Calculated properties

| Formula | Space group | Case | Functional | Bulk modulus [GPa] | experiment |
|---|---|---|---|---|---|
| Al1 Cr4 | I4/m | treated as non-magnetic | r2SCAN | 235 | - |
| Cu1 Ge1 Nb1 | P4/nmm | - | r2SCAN | 179 | - |
| N6 Ta3 Y1 | Ia3̄ | - | r2SCAN | 212 | - |
| marokite (CaMn₂O₄) | - | - | r2SCAN+U | 127 | - |
| Ba1 Ca2 Cl6 | P3̄1m | - | r2SCAN | 26 | - |
| cotunnite-type SrH₂ | Pnma | - | r2SCAN+rVV10 | 41 | SrH2 (P63/mmc): bulk modulus = 42.4 GPa (extrapolated to zero pressure from above about 7 GPa, at room temperature, by x-ray diffraction under compression, on a powder) |
| O7 Sn1 V2 | Pa3̄ | - | r2SCAN | 67 | - |
| K1 O6 Sb1 Te1 | P3̄1c | - | r2SCAN | 58 | - |
| Ga1 N2 Zr1 | P4/mmm | - | r2SCAN | 214 | - |
| In1 Pd1 Sb1 | F4̄3m | - | r2SCAN+rVV10 | 96 | - |
| In2 N1 Ti2 | R3̄m | - | r2SCAN | 113 | - |
| Fe4 Ge7 Sc4 | I4/mmm | - | r2SCAN | 111 | - |
| Fe1 Nb4 P1 | I422 | - | r2SCAN | 193 | - |
| K2 Mg3 P4 Si1 | C222 | - | r2SCAN | 28 | - |
| Pt5 Ti2 V1 | P4/mmm | - | r2SCAN | 221 | - |
| Mn1 Sn1 Te4 Tl2 | I4̄2m | - | r2SCAN+rVV10 | 27 | - |